Calculated properties

According to r2SCAN+rVV10, TaOsTe4 in C2/m, monoclinic has a net spin moment of 0.00 μB/atom.

According to r2SCAN meta-GGA, ZrVO7As in R3, rhombohedral has a cell volume per atom of 18.2 Å³/atom.

At the r2SCAN meta-GGA level, MnKF4 in C2/c, monoclinic shows a cell volume per atom of 14.3 Å³/atom. As measured, MnKF4 (P21/c) has a volume of 14.15 Å³/atom (293 K, diffraction).

At the r2SCAN+rVV10 level, Sr3Sb2Te2S4 in R-3m, rhombohedral shows a net spin moment of 0.00 μB/atom.

At the DFT (PBEsol) level, LiKSi2O5 in P21, monoclinic shows a calculated energy gap of 4.83 eV.

According to HSE06 hybrid DFT, TiCa2GeO6 in R-3, rhombohedral has a calculated minimum vertical gap between the valence and conduction bands of 4.91 eV, a ρ_calc of 4.60 g/cc and a decomposition energy ΔEd (compound minus competing phases) of 40 meV per atom.

At the r2SCAN+rVV10 level, InCsI2 in Pmma, orthorhombic shows an E_f of -1.12 eV atom⁻¹.

At the r2SCAN+U level, FePO4 in I-43d, cubic shows a calculated minimum vertical gap between the valence and conduction bands of 3.19 eV.

At the r2SCAN meta-GGA level, Zn2PtNi5 in I4/mmm, tetragonal shows a bulk elastic modulus of 197 GPa.

According to r2SCAN+rVV10, Li4SrAs2 in R-3m has an E_f of -1.00 eV atom⁻¹.

According to HSE06 hybrid DFT, β-Mg2P2O7 in C2/m has a net spin moment of 0.00 μB/atom.

According to an optimally tuned hybrid, CaF2·5H2O in P1 has a calculated energy gap of 10.72 eV.

At the r2SCAN+U+rVV10 level, Mo2Cl9 in P1, triclinic shows a cell volume per atom of 25.4 Å³/atom.

According to r2SCAN meta-GGA, HgLiAs in P63mc, hexagonal has a net spin moment of 0.00 μB/atom.

At the r2SCAN meta-GGA level, Mg6PtO8 in Cmmm shows an E_f of -2.48 eV atom⁻¹.

According to HSE06 hybrid DFT, PdSeS in P21/c, monoclinic has a calculated energy gap of 1.38 eV. As measured, PdSeS (PdS2 type) has a band gap of 0.65 eV.

According to r2SCAN meta-GGA, Gd3SnB in Pm-3m has a site magnetic moment (max.) of 7.03 μB, a Js of 0.00 T, a magnitude of the spin polarization at the Fermi level of 0.0 % and an energy by which FM order is favored over the best competing order of -12 meV per magnetic atom.

At the r2SCANh level, Zn2AlSbN4 in I-4 shows a cell volume per atom of 12.1 Å³/atom.

At the the learned potential PET-MAD, at its own relaxed structure and not DFT's level, Sc4Ba3O9 in I4/mmm, tetragonal shows a mean atomic volume of the MLFF-optimized structure of 15.34 Å³/atom, a ML-potential energy of formation for structures optimised with the same potential of -3.511 eV atom⁻¹ and a ΔE_MLIP vs. competing phases (all phases MLIP-relaxed) of 34 meV per atom.

At the DFT (PBE) level, AgMgCe in P-62m, hexagonal shows an E_f of -0.15 eV atom⁻¹.

According to r2SCAN meta-GGA, MoZrF6 in I4/mmm, tetragonal has a ρ_calc of 3.11 g/cc and a cohesive energy of 5.21 eV atom⁻¹.

According to r2SCAN meta-GGA, RuCrBa2O6 in R-3m, rhombohedral has a ρ_calc of 6.57 g/cc, a decomposition energy ΔEd (compound minus competing phases) of 10 meV per atom and a cohesive energy of 5.50 eV atom⁻¹.

According to r2SCAN meta-GGA, Re3C in P-3m1, trigonal has an E_f of -0.05 eV atom⁻¹.

According to r2SCAN+rVV10, HgCsSbTe3 in Cc, monoclinic has a net spin moment of 0.00 μB/atom.

According to r2SCAN+D4, (PHClF)(PClF2) in P1 has a net spin moment of 0.00 μB/atom.

At the HSE06 hybrid DFT level, AcHCl2 in P63/mmc shows a calculated minimum vertical gap between the valence and conduction bands of 6.06 eV.

According to DFT (PBE), MoRh2O6 in P42/mnm, tetragonal has a cell volume per atom of 10.9 Å³/atom. Experimentally, it has a volume of 10.68 Å³/atom (diffraction).

According to r2SCAN meta-GGA, AlNi6Ti in Fm-3m, cubic (remark: the magnetic order is undecided) has a net spin moment of 0.09 μB/atom.

At the r2SCAN+rVV10 level, CsAgP2 in C2/m shows a ρ_calc of 4.46 g/cc, a decomposition energy ΔEd (compound minus competing phases) of 224 meV per atom and a cohesive energy of 2.97 eV atom⁻¹.

According to DFT (PBE), Co3LuB2 in P6/mmm, hexagonal has an E_f of -0.52 eV atom⁻¹.

According to r2SCAN meta-GGA, CoSr2BaO5 in I4/mcm, tetragonal has a ρ_calc of 5.43 g/cc, a decomposition energy ΔEd (compound minus competing phases) of -7 meV per atom and a cohesive energy of 5.19 eV atom⁻¹.

According to r2SCAN+rVV10, VBr2 in P-3m1, trigonal has a site magnetic moment (max.) of 2.52 μB, a Js of 0.00 T and an energy by which FM order is favored over the best competing order of -34.6 meV per magnetic atom.